Calculated properties

| Compound | Space group | experiment | Theory | Volume [Å³/atom] |
|---|---|---|---|---|
| MgBeC | F-43m | - | AFQMC | 10 |
| lead hexafluorozirconate (PbZrF6) | Cmme | - | r2SCAN+rVV10 | 14 |
| La2ReO5 | I4/m | - | CHGNet 0.3.0 (machine-learned potential) | 15 |
| ordered PuAs0.5P0.5 | P4/mmm | - | HSE12s | 25 |
| Mg3ZnSi4N8 | C2 | - | PET-OMat-S+D3(BJ) (machine-learned potential) | 10 |
| V5PtC2 | Immm | - | r2SCAN+rVV10 | 11 |
| tungsten mononitride (WN) | I41md | WN (P-6m2): volume 10.23 Å³/atom (diffraction) | MACE-MPA-0 (machine-learned potential) | 10 |
| Pt5Cu4 | I4/mmm | - | EAM (force field) | 13 |
| Y2Co2Ga | Cmmm | - | MACE-MPA-0 (machine-learned potential) | 19 |
| Cd3Zn2S5 | C2 | - | HSE06 hybrid DFT | 23 |
| Cs2LiDyBr6 | P4/mmm | - | PET-OMat-S (machine-learned potential) | 36 |
| Y2Sc2BiTe3 | Cmmm | - | HSEsol+SOC | 27 |
| orthorhombic perovskite yttrium indium oxide | - | YInO3 (P63cm): volume 13.86 Å³/atom (diffraction) | GGA-PBEsol | 13 |
| Ti3V3Pt2 | R32 | - | r2SCAN meta-GGA | 15 |
| HfNbTa6C4 | Cm | - | r2SCAN meta-GGA | 14 |
| MoMn2Si | C2/m | - | BEEF-vdW | 12 |
| Sc2PSe | Pmmn | - | PET-OMAD-S (machine-learned potential) | 19 |
| Zr4C3P | R-3m | - | r2SCAN meta-GGA | 14 |
| PtNiSi2 | P21/m | - | r2SCAN meta-GGA | 14 |
| Ba5Bi2O2 | C2/m | - | r2SCAN+D3(BJ)-ATM | 34 |
| BaSr2SnO | P4/mmm | - | PBE0 | 29 |
| Hf4S5SeTe2 | Pm | - | rev-vdW-DF2 | 25 |
| La2Ni2Ga | P4/mbm | - | r2SCAN+rVV10 | 21 |
| titanium diselenide (TiSe2) | Pca21 | TiSe2 (P-3m1): volume 21.60 Å³/atom (diffraction) | r2SCAN meta-GGA | 20 |